DFT (PBEsol) predicts that the neutral Mo<sub>Co</sub> defect in Mo<sub>2</sub>CoNi in I4/mmm (32-atom supercell) (remark: doubtful) has a net magnetic moment of the simulation cell (spin only) of 2.898 μ_B.

HSE12s predicts that Ta2WAl in P4/mmm has an average DOS within approximately ±0.4 eV of the Fermi level of 0.419 states/eV per atom.

hybrid DFT (HSE06) gives CoPt<sub>8</sub>(110) surface in I4/mmm (5.8 Å thick film) a computed bandgap of 0.00 eV.

PET-OMat-S+D3(BJ) (machine-learned potential) predicts that K<sub>6</sub>InTe<sub>4</sub>Cl in P6<sub>3</sub>mc has an E<sub>form</sub> of -1.17 eV/atom.

DFT (PBEsol) predicts that CuTiGe(001) surface in I4/mmm (13.0 Å thick film) has an E<sub>vac</sub> − E<sub>F</sub> of 3.60 eV.

optB86b-vdW gives W substituting for Se (site 1 of 3) in HfSe3 in P21/m (1 in 24) (remark: doubtful: it includes the strain energy of another functional's geometry) a ΔE<sub>sub</sub> of 1.61 eV.

HSEsol predicts that V2Pd3Au3 in Fmmm (remark: doubtful: it includes the strain energy of another functional's geometry) has a formation energy referenced to the Pm-3m phases of VPd<sub>3</sub> and VAu<sub>3</sub> of -81.39 meV per atom.

SevenNet-0 (machine-learned potential) predicts that ScInSe<sub>2</sub> in R3m has a Voigt–Reuss–Hill shear modulus of 14.81 GPa, an isotropic Young's modulus in the Voigt–Reuss–Hill (VRH) scheme of 39.19 GPa, a single-crystal elastic constant C11 of 56.55 GPa, a single-crystal elastic constant C12 of 21.90 GPa, a single-crystal elastic constant C13 of 26.52 GPa and a single-crystal elastic constant C33 of 72.01 GPa.

HSE06+D3 predicts that a sheet of NbPo2H in R3m (2 layers) has a computed smallest direct gap of 1.871 eV.

HSE12s gives a (100) film of Ta2WB2 (about 12 Å thick (on the ordered crystal's own axes), with Ti for the outermost Ta) a computed bandgap of 0.00 eV.

Experiment gives YAlO3 (Pnma) a longitudinal speed of sound of 8.127 km/s (isotropic value from measured K). Experiment gives YAlO3 (perovskite structure, Pnma) a transverse speed of sound of 4.57 km/s (polycrystal). DFT (PBEsol) predicts that YAlO<sub>3</sub> in Pmc2<sub>1</sub> has a Voigt–Reuss–Hill shear modulus of 79.84 GPa, an isotropic Young's modulus in the Voigt–Reuss–Hill (VRH) scheme of 201.1 GPa, a polycrystalline Poisson's ratio ν (Hill average) of 0.259, a longitudinal acoustic velocity (polycrystalline average) of 6.999 km/s and a shear sound speed (polycrystalline) of 3.989 km/s.

As measured, MgSiO3 (enstatite, Pbca) has a band gap of 8.8 eV (300 K, normal-incidence specular reflectance). DD-RSH-CAM predicts that high-pressure clinoenstatite (MgSiO<sub>3</sub>) in C2/c has a computed largest energy gap near the Fermi level of 9.105 eV and a computed occupied-unoccupied gap of 9.105 eV.

DFT (r2SCAN) predicts that Ta<sub>2</sub>Mo<sub>3</sub>(0001) surface in R-3m (18.5 Å thick film) has an average DOS within approximately ±0.2 eV of the Fermi level of 0.670 states/eV per atom.

hybrid DFT (HSE06) gives SrMg<sub>2</sub>Pt in R3m (remark: doubtful: it includes the strain energy of another functional's geometry) an E<sub>form</sub> of -0.56 eV/atom.

DFT (r2SCAN) gives the Ta<sub>Ti</sub> defect (6-fold site) in Ti<sub>2</sub>W<sub>2</sub>AlC<sub>3</sub> in P6<sub>3</sub>mc (doped with 25% tantalum) an average DOS within approximately ±0.4 eV of the Fermi level of 0.332 states/eV per atom.

PBEsol+DMFT predicts that RuPt<sub>2</sub>Au in R-3m has a largest screened d-shell local moment in the paramagnetic phase of 0.268 μ_B, a max. d-shell μ<sub>inst</sub> of 1.612 μ_B and a quasi-particle mass in units of the bare band mass of 1.127.

DFT (PBEsol) predicts that CrMnAl(100) surface in I4mm (5.7 Å thick film) (remark: doubtful: the cell's symmetry or starting geometry may have kept it from a lower structure) has an E<sub>vac</sub> − E<sub>F</sub> of 4.46 eV.

MACE-MPA-0 (machine-learned potential) predicts that KYTe<sub>2</sub>(10-10) surface in R-3m (5.1 Å thick film) has an E<sub>surf</sub> of 0.55 J m⁻².

optPBE-vdW predicts that Au<sub>3</sub>AgZn<sub>4</sub>(11-20) surface in R-3m (11.0 Å thick film) has a computed bandgap of 0.00 eV.

hybrid DFT (HSE06) predicts that the neutral Sb<sub>i</sub> defect in GaAl<sub>3</sub>Sb<sub>4</sub> in Amm2 (32-atom supercell) has a computed occupied-unoccupied gap of 0.000 eV.

AM05 predicts that the neutral V<sub>Sb</sub> defect (site 5 of 7) in InGa<sub>6</sub>Sb<sub>7</sub> in P1 (supercell size: 28 atoms, reference: pure elements) (remark: doubtful: it includes the strain energy of another functional's geometry) has an E<sub>form</sub> of 2.76 eV.

DFT (r2SCAN) gives Ta<sub>2</sub>W<sub>3</sub>Mo<sub>2</sub>(10-11) surface in R-3m (11.4 Å thick film) an E<sub>vac</sub> − E<sub>F</sub> of 3.90 eV.

BEEF-vdW gives the (10-10) surface of Ca2RhZn3 in P63/mmc (13.8 Å film) an E<sub>vac</sub> − E<sub>F</sub> of 2.84 eV.

hybrid DFT (HSE06) predicts that TbNiSb<sub>2</sub>(100) surface in P4/nmm (8.6 Å thick film) has an E<sub>vac</sub> − E<sub>F</sub> of 3.92 eV.